Computed values

## columbite MgNb2O6
PBEsol results
lattice constant a: 14.20 Å
lattice constant b: 5.700 Å
lattice constant c: 5.015 Å
density: 5.011 g/cm³
mean distance to the nearest neighbour: 1.891 Å
shortest distance from O to its first shell of neighbours: 1.805 Å
observed: a = 14.188, b = 5.7, c = 5.033 Å (diffraction, on the paper's own axes), density = 4.99 g/cm³ (magnocolumbite)

## ordered Ba0.5Ca0.5VO3 (P4/mmm), ↑↓↑↓ spin stacking of (001) planes
PBE results
lattice constant a: 3.889 Å
lattice constant c: 7.760 Å
density: 5.308 g/cm³
mean distance to the nearest neighbour: 2.079 Å

## Co6 Eu1 Sn6 (P6/mmm)
PBE+U results
lattice constant a: 5.413 Å
lattice constant c: 8.649 Å

## Ti2TaMoSe8 (Pmm2), -2.4% biaxial strain in the (010) plane
rev-vdW-DF2 results
lattice constant a: 3.344 Å
lattice constant b: 12.90 Å
lattice constant c: 5.800 Å
density: 6.666 g/cm³
mean distance to the nearest neighbour: 2.549 Å
shortest distance from Se to its first shell of neighbours: 2.540 Å

## ordered MgSn0.25Ge0.25Si0.5N2 (P1)
PBE results
lattice constant a: 5.165 Å
lattice constant b: 5.544 Å
lattice constant c: 6.666 Å
density: 3.974 g/cm³
mean distance to the nearest neighbour: 1.879 Å

## O6 Pb2 Sb1 Sc1 (P4/mmm)
PBE results
lattice constant a: 5.785 Å
lattice constant c: 4.118 Å
density: 8.157 g/cm³
mean distance to the nearest neighbour: 2.181 Å
shortest distance from Sb to its first shell of neighbours: 1.970 Å
longest distance from Sb to its first shell of neighbours: 2.059 Å

## Al2 Rh1 Ru3 Ti2 (P4/mmm), (001)-plane biaxial strain: -1%
r²SCAN results
lattice constant a: 3.015 Å
lattice constant c: 12.11 Å
density: 8.381 g/cm³
mean distance to the nearest neighbour: 2.574 Å
shortest distance from Al to its first shell of neighbours: 2.562 Å
longest distance from Al to its first shell of neighbours: 3.015 Å

## PbSnO2 (Cmc21), at 1.5 GPa
rVV10 results
lattice constant a: 4.826 Å
lattice constant b: 5.171 Å
lattice constant c: 11.60 Å
density: 8.215 g/cm³
mean distance to the nearest neighbour: 2.191 Å
shortest distance from O to its first shell of neighbours: 2.127 Å